| Formula | Space group | Case | Functional | Remark | Highest optical phonon frequency at Γ [1/cm] | measured |
|---|---|---|---|---|---|---|
| NbMo4Si | Amm2 | +1% uniaxial strain along [001] | PET-OMat-S (machine-learned potential) | without LO-TO splitting | 277 | - |
| Sr2SiO4 | I4/mmm | on the lattice of Ca2SiO4 | DFT-PBEsol | without LO-TO splitting | 741 | - |
| IrSnTe | P2<sub>1</sub>/c, No. 14 | (001) plane strained biaxially by -3% | DFT-r2SCAN | without LO-TO splitting | 239 | - |
| ordered Cd<sub>0.625</sub>Hg<sub>0.125</sub>Zn<sub>0.25</sub>Se | P3m1, No. 156 | - | DFT-PBEsol | without LO-TO splitting | 224 | - |
| Ba2GaAl | R3m | - | r2SCAN+D3(BJ) | without LO-TO splitting | 296 | - |
| AlB2-type ZrB2 | P6/mmm | -2.4% uniaxial strain along [1-100], other dimensions held | DFT-HSE06 | without LO-TO splitting | 878 | - |
| ordered Hg<sub>0.25</sub>Zn<sub>0.5</sub>Cd<sub>0.25</sub>S<sub>0.25</sub>Se<sub>0.75</sub> | Cm, No. 8 | (001) plane strained biaxially by +0.75% | DFT-PBEsol | without LO-TO splitting | 267 | - |
| Mg2SiO4 | Fd-3m | - | DFT-r2SCAN | without LO-TO splitting | 833 | highest zone-centre phonon 837 cm⁻¹ (spinel, powder, micro-Raman) |
| NiCo<sub>5</sub> | P2/m, No. 10 | lattice fixed to that of NiCu<sub>5</sub> | DFT-r2SCAN | without LO-TO splitting | 255 | - |
| Ca<sub>2</sub>Mg<sub>3</sub>Pd<sub>2</sub> | C2/m, No. 12 | (001) plane strained biaxially by +1% | PET-OMat-S (machine-learned potential) | without LO-TO splitting | 268 | - |
| Ta<sub>2</sub>AuZn | P4/mmm, No. 123 | - | DFT-HSE06 | without LO-TO splitting | 229 | - |
| MgTi2O4 | Fd-3m | +2% uniaxial strain along [001] | DFT-r2SCAN | without LO-TO splitting | 643 | - |
| 9R-BaRuO3 | R-3m | -1.6% uniaxial strain along [0001] | DFT-r2SCAN | without LO-TO splitting | 654 | unstrained BaRuO3 (9-layer polytype, R-3m): highest zone-centre phonon 625 cm⁻¹ (single crystal, 300 K, Raman scattering) |
| FePdPt2 | P4/mmm | +0.75% uniaxial strain along [110] | EAM (force field) | without LO-TO splitting | 220 | - |
| MgCdZnTe<sub>3</sub> | Cm, No. 8 | - | PET-OMAD-S (machine-learned potential) | without LO-TO splitting | 253 | - |
| Zr<sub>3</sub>TaC<sub>2</sub>N<sub>2</sub> | R-3m, No. 166 | - | DFT-PBEsol | without LO-TO splitting | 658 | - |
| low quartz (silica) | - | strained +6.75% in shear between [1-100] and [0001] | DFT-PBEsol | without LO-TO splitting | 1160 | unstrained SiO2 (P3221): highest zone-centre phonon 1157 cm⁻¹ (1.5 K, infrared reflectivity fit) |
| cadmium germanium phosphide chalcopyrite | - | - | rev-vdW-DF2 | without LO-TO splitting | 359 | - |
| Sn2Ge9Si | P3m1 | - | SevenNet-0 (machine-learned potential) | without LO-TO splitting | 321 | - |
| Ga<sub>7</sub>PAs<sub>6</sub> | I-4m2, No. 119 | lattice fixed to that of Ga<sub>7</sub>PSb<sub>6</sub> | DFT-r2SCAN | without LO-TO splitting | 285 | - |
| FrKBr<sub>2</sub> | R-3m, No. 166 | lattice fixed to that of FrKCl<sub>2</sub> | r2SCAN+D3(BJ) | without LO-TO splitting | 150 | - |
| BNbO<sub>4</sub> | I-4, No. 82 | lattice fixed to that of BVO<sub>4</sub> | LDA+U | without LO-TO splitting | 1021 | - |
| scandium iodide | R-3, No. 148 | (0001) plane strained biaxially by +3% | rVV10 | without LO-TO splitting | 231 | - |
| B<sub>4</sub>PAsSb<sub>2</sub> | R3m, No. 160 | ε = +1% along [11-20], all other strain components zero | DFT-HSE06 | without LO-TO splitting | 774 | - |
| In5Ga2As7 | I-4m2 | - | DFT-PBEsol | without LO-TO splitting | 247 | - |
| indium germanate | C2/m, No. 12 | lattice fixed to that of Y<sub>2</sub>Ge<sub>2</sub>O<sub>7</sub> | r2SCAN+D3(BJ) | without LO-TO splitting | 959 | - |
| Co<sub>3</sub>InN | Pm-3m, No. 221 | - | DFT-HSE06 | without LO-TO splitting | 580 | - |
| Tl4Bi | P-3m1 | - | DFT-HSE06 | without LO-TO splitting | 76 | - |
| CsCdBi | P4/nmm, No. 129 | strained +1.8% in shear between [100] and [001] | DFT-r2SCAN | without LO-TO splitting | 121 | - |
| Mg<sub>6</sub>GeO<sub>8</sub> | Fm-3m, No. 225 | - | PET-OMat-S (machine-learned potential) | without LO-TO splitting | 581 | - |
| LiYPdSi | F-43m, No. 216 | - | DFT-r2SCAN | without LO-TO splitting | 351 | - |
| CrMn<sub>2</sub>Ni | P4/mmm, No. 123 | under uniaxial strain of +0.75% in the [100] direction | DFT-r2SCAN | doubtful; without LO-TO splitting | 255 | - |